DFT results

tetragonal HfPd₄Au₄ [I4/mmm, No. 139], (0 0 1) surface, 3.9 Å thick film by r2SCAN (remark: doubtful) → density of states within about 0.2 eV of the Fermi level 0.269 states/eV per atom
tetragonal Cu₃FeS₄ [I4̄2m, No. 121], substitutional Ni impurity at the Fe site, sublattice concentration 1/4 by PBEsol → density of states within about 0.4 eV of the Fermi level 0.666 states/eV per atom, spin polarisation near the Fermi level 10.53 %, net spin moment of the cell 7.902 μB, largest spin moment on one atom 2.372 μB
rhombohedral BaRhPt₂Ga₄ [R3̄m, No. 166] by MACE-MPA-0 (machine-learned potential) → volume 19.8 Å³/atom
orthorhombic HfTaW₂Si₂ [Fmm2, No. 42], (1 1 0) surface, 4.4 Å thick film by HSE06 → density of states within about 0.2 eV of the Fermi level 0.473 states/eV per atom
trigonal TiPtS₃Te [P3m1, No. 156] by vdW-DF3-opt2 → density of states within about 0.4 eV of the Fermi level 0.494 states/eV per atom
orthorhombic BaCa₂Au₂ [Cmc2₁, No. 36], (1 1 0) surface, 8.3 Å thick film by HSE03+SOC (remark: doubtful) → density of states within about 0.2 eV of the Fermi level 0.680 states/eV per atom
tetragonal Sc₂PdCu₂ [P4/mbm, No. 127], (1 0 1) surface, 12.3 Å thick film by BEEF-vdW → density of states within about 0.2 eV of the Fermi level 0.846 states/eV per atom
Ta6Nb2CN3 [P2/m], Sb substituting for Nb, 1 in 4 by HSE06 → density of states within about 0.4 eV of the Fermi level 0.352 states/eV per atom
hR24-tungsten triboride, substitutional C impurity at the B site, sublattice concentration 1/24 by r2SCAN → density of states within about 0.4 eV of the Fermi level 0.123 states/eV per atom
monoclinic Y₂Pt₂In₃ [C2/m, No. 12], (1 0 0) surface, 9.5 Å thick film by HSE06 (remark: doubtful: it includes the strain energy of another functional's geometry) → surface energy 1.16 J/m2
cubic LaYAg₂ [Fm3̄m, No. 225], (1 1 0) surface, 10.4 Å thick film by r²SCAN+SOC → density of states within about 0.2 eV of the Fermi level 0.950 states/eV per atom
MgSnZn2O4 [Pmm2] by rev-vdW-DF2 → calculated widest gap near the Fermi level 1.324 eV, calculated gap between filled and empty levels 1.324 eV
orthorhombic Ca₂AgN [Cmcm, No. 63], (0 0 1) surface, 14.6 Å thick film by HSE06 → calculated band gap 0.00 eV
hexagonal LuIrSn [P6̄2m, No. 189], (101̄0) surface, 12.9 Å thick film by BEEF-vdW (remark: doubtful) → density of states within about 0.2 eV of the Fermi level 0.635 states/eV per atom
Y3C2, (11-20) film, about 7 Å thick, with Sc for the outermost Y by SG4 → work function 2.62 eV
tetragonal CaRhP [I4₁md, No. 109], (1 1 0) surface, 10.2 Å thick film by HSE06 (remark: doubtful: it includes the strain energy of another functional's geometry) → surface energy 1.02 J/m2
Pt2Cu [P63/mmc], (0001) surface, 6.6 Å film by HSE06 (remark: doubtful) → density of states within about 0.2 eV of the Fermi level 0.339 states/eV per atom
trigonal Pt₂NiCuAl₆ [P3m1, No. 156] by r2SCAN → density of states within about 0.4 eV of the Fermi level 0.193 states/eV per atom
monoclinic Ca₂Mg₁₀AlGa₃ [C2, No. 5] by HSE06 → formation energy -0.16 eV/atom
rhombohedral Sn₂HfSiO₆ [R3, No. 146], 2D sheet, 1 layer thick by HSE06 → calculated band gap 4.75 eV
PtNi2, (001) film, about 11 Å thick by PBEsol → work function 5.40 eV
monoclinic Ca₃Ga₄Al₂ [C2/m, No. 12], neutral interstitial C, periodic cell with 27 atoms by r2SCAN → largest shift of a host atom 0.418 Å
MoRuAl4 [Cmmm] by PET-OMAD-S (machine-learned potential) → volume 14.3 Å³/atom
tetragonal YGeS [P4/nmm, No. 129] by vdW-DF-cx → calculated band gap 0.00 eV
Hf3Nb2C3N2, (110) film, about 9 Å thick (on the ordered crystal's own axes), with Ge for the outermost C by PBEsol → density of states within about 0.2 eV of the Fermi level 0.398 states/eV per atom
orthorhombic In₃GaAl₃As₇ [Imm2, No. 44] by HSE06 → calculated widest gap near the Fermi level 1.369 eV, calculated gap between filled and empty levels 1.369 eV
trigonal CsK₂Br₃ [P3̄m1, No. 164], neutral Cs vacancy, periodic cell with 24 atoms by r2SCAN → mean outward shift of the defect site's first shell of neighbours 0.127 Å, largest shift of a host atom 0.128 Å
triclinic Cd₂Be₄Se₅S [P1, No. 1] by MS0 → electron effective mass 0.27 m_e
fischesserite (Ag₃AuSe₂), substitutional Sb impurity at the Se site, sublattice concentration 1/8 by HSE06 → calculated widest gap near the Fermi level 0.371 eV, calculated gap between filled and empty levels 0.000 eV [experiment: undoped Ag3AuSe2 (I4132): band gap = 0.9 eV (powder, diffuse reflectance)]
rhombohedral Ca₂RhAl₃ [R3̄m, No. 166], neutral Rh on the Al site, 24-atom cell, chemical potentials of the pure elements by r2SCAN → formation energy -0.56 eV
rhombohedral TaV₂N₃ [R32, No. 155] by PET-MAD-S 1.6 (machine-learned potential) → shear modulus (Hill average) 244.3 GPa, Young's modulus (Hill average) 575.4 GPa, highest zone-centre vibration of the computed cell 649.3 cm⁻¹, energy of mixing from TaN and VN in the P-6m2 structure -6.203 meV/atom, Poisson's ratio (Hill average) 0.178, longitudinal speed of sound in a polycrystal 8.066 km/s
L12 ZrPt₃ [Pm3̄m, No. 221] by HSE06 → density of states within about 0.2 eV of the Fermi level 0.095 states/eV per atom